Simulation summary

CHfWZr (space group No. 187), -3% [0001] uniaxial strain by PBEsol -> average DOS within approximately ±0.2 eV of the Fermi level 0.852 states/eV per atom, E(ε) − E(0) 10.99 meV per atom, stress along the uniaxial loading direction (positive for tension) -7.343 GPa
B₄CoMn₃ (space group No. 6) by PBEsol -> density ρ 6.974 g/cm3, mean NN distance 1.968 angstrom, unit cell dimension a 4.023 angstrom, b 2.992 angstrom, lattice parameter c 5.281 angstrom, conventional unit-cell parameter β 90.33 deg
CoCu₃Sb₂ (space group No. 99) by MACE-MPA-0 (machine-learned potential) (remark: without LO-TO splitting) -> maximum zone-center phonon frequency (no LO-TO splitting) 184 cm^-1
CsRbSnBrI5 (space group Imm2) by LAK (remark: doubtful: it includes the strain energy of another functional's geometry) -> enthalpy of formation -1.26 eV per atom
Ruddlesden-Popper Ba₂O₄Sn, ε_biax = +1.5% in the (110) plane by BLYP -> calculated electronic band gap 1.73 eV
orthorhombic CrO₃Y by PBE (remark: not the ground state) -> maximum distance from Y to its first-shell neighbors 2.677 angstrom
WZ InP, +3% [0001] uniaxial strain by PBE (remark: without LO-TO splitting) -> maximum zone-center phonon frequency (no LO-TO splitting) 300 cm^-1; vs experiment: unstrained InP (zinc blende (B3), F-43m): highest zone-centre phonon = 306.9 cm⁻¹ (confocal micro-Raman)
ordered Mg₀.₂₅Zn₀.₇₅F₂ (space group No. 71) by MACE-MPA-0 (machine-learned potential) -> arithmetic mean of the Voigt and Reuss shear moduli 41.16 GPa, Young's modulus (Voigt–Reuss–Hill average) 107.6 GPa, VRH Poisson's ratio 0.307, isotropic aggregate V_P 5.883 km s⁻¹, polycrystalline transverse sound velocity 3.103 km s⁻¹, elastic Debye temperature θ_D 450.4 K
PSe₃Sn (space group No. 14), -3% [100] uniaxial strain by PET-MAD-S 1.6 (machine-learned potential) -> volume 26.4 Å³/atom; vs experiment: unstrained PSe3Sn (P21/c): volume = 25.25 Å³/atom (diffraction)
HfO₅W (space group No. 26) by HSE06 -> calculated E_g^dir 3.829 eV
C15 ZrMo2 (space group Fd-3m), -1.6% uniaxial strain along [110] by EAM (force field) -> E(ε) − E(0) 3.563 meV per atom, stress along the uniaxial loading direction (positive for tension) -3.970 GPa
Ca₂O₄Ru (space group No. 64) by r²SCAN -> maximum distance from O to its first-shell neighbors 2.276 angstrom
AsGa₃Sb₂ (space group No. 119), +1.2% [001] uniaxial strain by PBEsol -> average Poisson strain -0.366 %
rock-salt ScS (space group Fm-3m), +1.5% biaxial strain in the (110) plane, other dimensions held by PBEsol -> mean NN distance 2.596 angstrom, smallest first-neighbour distance of sulfur 2.596 angstrom, maximum distance from S to its first-shell neighbors 2.615 angstrom
AlCoNbRu (space group No. 99), -1% [001] uniaxial strain by SevenNet-0 (machine-learned potential) (remark: doubtful: it relaxed to a cell whose proportions differ from the given one's by over 8%; without LO-TO splitting) -> maximum zone-center phonon frequency (no LO-TO splitting) 317 cm^-1
Ni2WSn (space group Fm-3m) by revPBE -> average DOS within approximately ±0.2 eV of the Fermi level 1.089 states/eV per atom, mean carrier speed at the Fermi energy 2.789 10⁵ m/s
GaSbTe₃ (space group No. 160) by LDA -> volume 28.4 Å³/atom
MgSeTe₂Zn₂ (space group No. 8) by HSE06@PBE -> calculated E_g^dir 1.761 eV
O₆Pb₂TaZr (space group No. 123) by LDA -> average DOS within approximately ±0.2 eV of the Fermi level 0.444 states/eV per atom
AlCl₃ (space group No. 12), ε_biax = +0.75% in the (001) plane by PBE+D3(BJ) -> total (electronic + ionic) dielectric constant 5.7
GeMg₂O₆Ti (space group No. 146), ε_biax = -2.4% in the (101̄0) plane by GW (G0W0@PBE) -> calculated electronic band gap 5.35 eV
defect chalcopyrite CdIn₂Se₄ by r²SCAN -> c33 43.84 GPa, c44 23.04 GPa, VRH Poisson's ratio 0.280, isotropic aggregate V_P 3.095 km s⁻¹, polycrystalline transverse sound velocity 1.712 km s⁻¹, elastic Debye temperature θ_D 184.0 K
B2AsSb (space group P3m1) by r²SCAN -> calculated electronic band gap 0.73 eV
Na2InScF6 (space group Fm-3m) by PBEsol -> volume 17.9 Å³/atom